Task: estimate the HSEsol result for GaPS2Se2 in C2.
Answer: computed band gap 2.66 eV

Task: estimate the r2SCAN+rVV10 result for HgSe2Te in P42/ncm (remark: without spin-orbit coupling).
Answer: computed band gap 0.00 eV

Q: What does HSE06 give for O8Se2Zr in Pnma?
A: The computed band gap is 4.88 eV.

Q: What does r²SCAN give for ordered In0.75Ga0.25N in Cm?
A: The computed band gap is 0.33 eV.

Q: What does HSE06 give for O4SnV in Cmmm?
A: The computed band gap is 2.76 eV.

Q: What does r²SCAN give for Tl in Im-3m (no spin)?
A: The computed band gap is 0.00 eV.
Measurements on Tl (hexagonal) find a band gap of 0 eV (metallic, no gap).

Task: estimate the r2SCANh result for BaPd2S4 in P21/m.
Answer: computed band gap 1.68 eV

Task: estimate the an optimally tuned hybrid with spin-orbit coupling result for Y3Ga5O12 in Ia-3d.
Answer: computed band gap 6.24 eV
Experimentally, it has an optical gap of 5.93 eV (8 K, host exciton peak).

Q: What does G0W0 with spin-orbit coupling give for In5O12Y3 in Ia-3d?
A: The computed band gap is 3.89 eV.

Task: estimate the r2SCAN+U result for BiCrFO4 in P21/c.
Answer: computed band gap 2.30 eV

Q: What does an optimally tuned hybrid with spin-orbit coupling give for AgGaTe2 (silver gallium ditelluride) in I-42d?
A: The computed band gap is 1.21 eV.
Experimentally, it has a band gap of 1.32 eV (chalcopyrite, 300 K).

Q: What does r²SCAN give for ZrRhIn5 in P4/mmm?
A: The computed band gap is 0.00 eV.

Task: estimate the r²SCAN result for ordered TiSn1.5Si0.5 in Pmma.
Answer: computed band gap 0.00 eV

Task: estimate the HSE06 result for CuMg2InS4 in I-42m.
Answer: computed band gap 2.47 eV

Q: What does r2SCAN+rVV10 give for BaO6TeV in P-31c?
A: The computed band gap is 1.02 eV.

Task: estimate the HSE06 result for B4CrSm in Pbam (remark: 4f levels left out).
Answer: computed band gap 0.00 eV

Task: estimate the HSE06 result for ZrGeO4 (zirconium orthogermanate) in I41/a.
Answer: computed band gap 5.78 eV

Task: estimate the r2SCANh result for MgHgZn2S4 in I-4.
Answer: computed band gap 2.60 eV

Q: What does HSE06 give for Li3NbS4 in P-43m?
A: The computed band gap is 3.84 eV.

Q: What does r²SCAN give for Ta4NiGa in P4/mcc?
A: The computed band gap is 0.00 eV.

Q: What does r²SCAN give for IrO4Sc in P2/c?
A: The computed band gap is 0.00 eV.

Task: estimate the evGW0 result for AsNa in P21/c.
Answer: computed band gap 1.59 eV

Q: What does HSE06 give for GeInSe3 in R-3?
A: The computed band gap is 1.41 eV.

Q: What does HSE06 give for KMgBO3 in P213?
A: The computed band gap is 6.18 eV.

Task: estimate the r²SCAN result for La3Mg7Sn4 in C2/m.
Answer: computed band gap 0.00 eV

Q: What does HSE06 give for AgAlCd2S4 in Pmn21?
A: The computed band gap is 2.62 eV.

Q: What does r²SCAN give for Hf6NZr3 in Cmc21?
A: The computed band gap is 0.00 eV.

Q: What does HSE06 give for stannite Cu2HgGeTe4 in I-42m?
A: The computed band gap is 0.42 eV.

Q: What does r2SCAN+rVV10 give for AuInTe2 in C2/c?
A: The computed band gap is 0.81 eV.

Q: What does HSE06 give for Ag2GeMgS4 in Pc?
A: The computed band gap is 2.57 eV.

Task: estimate the an optimally tuned hybrid with spin-orbit coupling result for CuLa2RbS4 in Cmcm.
Answer: computed band gap 2.69 eV

Task: estimate the r²SCAN result for Ni9Sb2Si in P4/mmm.
Answer: computed band gap 0.00 eV